PBE predicts that GdScTe2 in R-3m (-0.8% uniaxial strain along [1-100]) has a magnetization M of 1.68 μB/atom.

PBEsol predicts that NiAs-type MnSe in P63/mmc (-0.5% uniaxial strain along [1-100]) has a magnetization M of 0.00 μB/atom.

PBEsol predicts that A-Gd2O3 (-1% biaxial strain in the (0001) plane) has a magnetization M of 2.80 μB/atom.

LDA gives BaCo2PAs in I4mm a magnetization M of 0.00 μB/atom.

AM05 gives MnVP2 in P-3m1 (on the lattice of MnVAs2) a magnetization M of 0.73 μB/atom.

HSE06 predicts that Sr2ZrRuO6 in P4/mmm (started as P4mm) has a magnetization M of 0.21 μB/atom.

PBE gives CaCu3Pt4O12 in Im-3 (on the lattice of CaCu3Mn4O12) (remark: doubtful) a magnetization M of 0.15 μB/atom.

r2SCAN gives K3MnB2O6 in Pnnm a magnetization M of 0.33 μB/atom.

PBEsol predicts that a sheet of Mn2AsPSe6 has a magnetization M of 0.80 μB/atom.

PBEsol gives NbCrN2 in P3m1 a magnetization M of 0.36 μB/atom.

AM05 predicts that MnAu2 in I4/mmm has a magnetization M of 1.32 μB/atom. As measured, MnAu2 (I4/mmm) has a saturation moment per atom of 1.13 μB (tetragonal, in a saturating field, field-induced ferromagnetic state, fields up to 300 kOe, pulsed-field magnetization).

PBE+D3(BJ) predicts that VPtS4 in P2/m (at 2 GPa) has a magnetization M of 0.18 μB/atom.

WC predicts that spinel CdCr2Se4 in Fd-3m (+2% uniaxial strain along [111]) has a magnetization M of 0.86 μB/atom. Experimentally, unstrained CdCr2Se4 (spinel, Fd-3m) has a saturation moment per atom of 0.86 μB (4.2 K).

PBE gives T′-phase Pr2CuO4 (at 10 GPa) a magnetization M of 0.50 μB/atom.

PBEsol predicts that Fe7Ni in P-6m2 (-2% uniaxial strain along [0001]) has a magnetization M of 0.17 μB/atom.

r2SCAN predicts that Y2MnNiPb2 in P-4m2 has a magnetization M of 0.80 μB/atom.

PBEsol predicts that a sheet of H2FeO2 (+1% biaxial strain in its plane) has a magnetization M of 0.80 μB/atom.

PBEsol gives CrNbCSi in R3m (-0.8% biaxial strain in the (0001) plane) a magnetization M of 0.07 μB/atom.

PBE predicts that VReSe4 in P-6m2 has a magnetization M of 0.12 μB/atom.

PBEsol gives a 2D form of HfVSe2Te2 a magnetization M of 0.23 μB/atom.

PBE gives Mn6ZnGeC2 in P4/mmm (+1% uniaxial strain along [001]) a magnetization M of 0.78 μB/atom.

r2SCAN predicts that CaTiCd4Sb4 in P2/m has a magnetization M of 0.19 μB/atom.

r2SCAN predicts that Co5Ni3SiGe3 in P3m1 has a magnetization M of 0.36 μB/atom.

WC predicts that B2 FeCo in Pm-3m has a magnetization M of 2.25 μB/atom. Measurements on it find a net moment of 2.42 μB/atom (at room temperature, by vibrating sample magnetometry, on an annealed powder).